First-principles data

crystal	space group	system	expt.	method	remark	result
barium yttrium niobium oxide (Ba2YNbO6)	#225	-	band gap = 3.8 eV (powder, diffuse reflectance)	r2SCAN+rVV10	-	computed minimum direct band gap 3.539 eV
ordered Sn0.5Si0.5S2	#115	neutral silicon on the sulfur site (Si_S) (next to 2 Si), supercell of 24 atoms	-	HSE06	-	computed largest gap near EF 1.020 eV; computed energy gap between occupied and unoccupied states 1.020 eV
MgCdGe2P4	I-4	-	-	PBEsol	-	E_f -0.19 eV/atom
WS2	-	neutral W vacancy in a sheet, 36-atom cell	-	PBE	-	computed largest gap near EF 0.675 eV; computed energy gap between occupied and unoccupied states 0.266 eV
ordered LiTa0.5Nb0.5O3	#146	-	-	PBE	-	computed largest gap near EF 3.644 eV; computed energy gap between occupied and unoccupied states 3.644 eV
fluorite-type NbH2	#225	neutral niobium monovacancy (V_Nb), 48-atom simulation cell, Nb-rich chemical potentials	-	TPSS	doubtful: it includes the strain energy of another functional's geometry	energy of formation 1.55 eV
Hf4N3	I4/mmm	(100) surface, 6.7 Å film	-	PBEsol	-	workfunction 2.81 eV
ordered In0.2Ga0.8As	#82	(100) surface plane, 13.7 Å thin film	-	LDA	-	ionization potential (IP) 5.08 eV